CuGaBr4 (I-4), Te substituting for Br, 1 in 20 by r²SCAN (remark: doubtful: the result may have an error that comes from the set-up or the analysis) → highest spin magnetic moment among all atomic sites 0.312 μB
double perovskite Ca₂OsInO₆ by BEEF-vdW (remark: not the ground state) → highest spin magnetic moment among all atomic sites 2.058 μB
rhombohedral MgNi₄O₈ (R3̄m) by optPBE-vdW (remark: not the ground state) → highest spin magnetic moment among all atomic sites 1.520 μB
C-type Er₂Si₂O₇ by HISS → highest spin magnetic moment among all atomic sites 2.965 μB [measured: ordered moment = 6.61 μB (for Er, at 0.32 K, by neutron diffraction, on a powder)]
Sc2In10CN11 (P1) by r²SCAN → highest spin magnetic moment among all atomic sites 0.592 μB
monoclinic Cs₂HfF₄Cl₂ (C2/m), neutral F-site vacancy, 36 atoms per supercell by r²SCAN (remark: doubtful: differences from other cells or methods may come from unequal k-meshes, smearings or other settings) → highest spin magnetic moment among all atomic sites 0.209 μB
orthorhombic WCrO₄ (Cmmm), (010)-oriented surface, film 13.4 angstroms in thickness by HSE03 (remark: not the ground state) → highest spin magnetic moment among all atomic sites 2.710 μB
Rb4AuICl2 (P2/m), S substituting for Cl (site 2 of 2), 1 in 8 by HSE (remark: doubtful) → highest spin magnetic moment among all atomic sites 0.885 μB
tetragonal SrCuF₄ (I4/mcm) by PBEsol+SOC → highest spin magnetic moment among all atomic sites 0.690 μB, largest single-atom μ_orb (magnitude) 0.040 μB
M-type GdTaO₄ by GGA-PBEsol → highest spin magnetic moment among all atomic sites 6.871 μB
orthorhombic LuH₂O₂Cl (Pnma), N atom occupying an O lattice site (site 2 of 2), 12.5% N substitution by r2SCAN+D3(BJ) (remark: doubtful: the result may have an error that comes from the set-up or the analysis) → highest spin magnetic moment among all atomic sites 0.254 μB
monoclinic TiVO₄ (P2₁/m) by HSE → highest spin magnetic moment among all atomic sites 0.790 μB
tetragonal Ce₄Cu₄O₄TeS₃ (I4mm) by HSE → highest spin magnetic moment among all atomic sites 0.963 μB
monoclinic Cu₂Ge₃O₈ (C2/m), (100)-oriented surface, film 9.6 angstroms in thickness by HSE (remark: not the ground state) → highest spin magnetic moment among all atomic sites 0.782 μB
wurtz-stannite Cu₂FeSiS₄ by r2SCAN+rVV10 → highest spin magnetic moment among all atomic sites 3.299 μB [measured: ordered moment = 2.9 μB (for Fe, give or take 0.1, at 2 K, by neutron diffraction, on a powder)]
monoclinic In₄Ga₃AlP₈ (Pm), neutral In-site vacancy (site 1 of 4), 32 atoms per supercell by MS-PBEl → highest spin magnetic moment among all atomic sites 0.334 μB
RbCoBiCl6 (P312), (11-20) surface, 10.0 Å film by LDA → highest spin magnetic moment among all atomic sites 2.427 μB
CuMoO₄-III by PBEsol+SOC (remark: not the ground state; doubtful) → highest spin magnetic moment among all atomic sites 0.051 μB, largest single-atom μ_orb (magnitude) 0.007 μB
orthorhombic MgCu₂SiS₄ (Pmn2₁), Hf atom occupying a Cu lattice site, 1 in every 8 substituted by r²SCAN (remark: doubtful: differences from other cells or methods may come from unequal k-meshes, smearings or other settings) → highest spin magnetic moment among all atomic sites 0.328 μB
LuF3 (Pm-3m), neutral Lu interstitial, 32-atom cell by HSE (remark: doubtful: the result may have an error that comes from the set-up or the analysis) → highest spin magnetic moment among all atomic sites 0.107 μB
rhombohedral Sr₄HgPb₂ (R3̄m), Ga atom occupying a Pb lattice site, 1 in every 8 substituted by r2SCAN0 → highest spin magnetic moment among all atomic sites 0.152 μB
orthorhombic La₄Ce₂CoSn₂ (Amm2) by r²SCAN → highest spin magnetic moment among all atomic sites 0.859 μB
tetragonal GdTe₂ (P4/nmm), (100)-oriented surface, film 11.0 angstroms in thickness by HSE → highest spin magnetic moment among all atomic sites 7.085 μB
trirutile Ta₂VO₆ by r2SCAN+D3(BJ)-ATM (remark: not the ground state) → highest spin magnetic moment among all atomic sites 2.205 μB